{"formula": "Sr2CaPt4Ge3 (strontium calcium platinum germanide)", "sg": "P-4m2", "xc": "r2SCAN", "volume [Å³ per atom]": 20.9}
{"formula": "SbS24Cl3", "sg": "R3m", "xc": "r²SCAN+rVV10", "volume [Å³ per atom]": 26.2}
{"formula": "Er9Fe10Ge10 (erbium iron germanide)", "sg": "Immm", "xc": "r2SCAN", "volume [Å³ per atom]": 17.6}
{"formula": "NH4HCO3", "sg": "Pccn", "observed": "volume = 8.49 Å³/atom (diffraction)", "xc": "r²SCAN+rVV10", "volume [Å³ per atom]": 8.0}
{"formula": "Zr5CrSb2 (zirconium chromium antimonide)", "sg": "I4/mcm", "xc": "r2SCAN", "volume [Å³ per atom]": 21.6}
{"formula": "VS2I2", "sg": "P-1", "xc": "r²SCAN+rVV10", "volume [Å³ per atom]": 27.6}
{"formula": "Sc4GeC2As", "sg": "P-6m2", "xc": "r2SCAN", "volume [Å³ per atom]": 16.5}
{"formula": "Rb2PbBr6 (rubidium lead bromide)", "sg": "Fm-3m", "xc": "r²SCAN+rVV10", "volume [Å³ per atom]": 34.0}
{"formula": "ScTa4C5", "sg": "R-3m", "xc": "r2SCAN", "volume [Å³ per atom]": 11.3}
{"formula": "In-Bi compound In2Bi3", "sg": "P1", "xc": "r²SCAN+rVV10", "volume [Å³ per atom]": 31.4}
{"formula": "Sc-Zr-In compound Sc9ZrIn2", "sg": "P4/mmm", "xc": "r2SCAN", "volume [Å³ per atom]": 23.6}
{"formula": "Ca-Mg-Pd compound Ca8Mg2Pd", "sg": "C2/m", "xc": "r2SCAN", "volume [Å³ per atom]": 34.5}
{"formula": "V-Cr-Mn compound V6Cr5Mn", "sg": "Immm", "xc": "r2SCAN", "volume [Å³ per atom]": 12.7}
{"formula": "CoTa2Se5 (cobalt tantalum selenide)", "sg": "Cmcm", "xc": "r²SCAN+rVV10", "volume [Å³ per atom]": 22.0}
{"formula": "RbAg2F6 (rubidium silver fluoride)", "sg": "P4/mmm", "xc": "r2SCAN", "volume [Å³ per atom]": 16.7}
{"formula": "Cs6CrAs4", "sg": "P63mc", "xc": "r²SCAN+rVV10", "volume [Å³ per atom]": 39.9}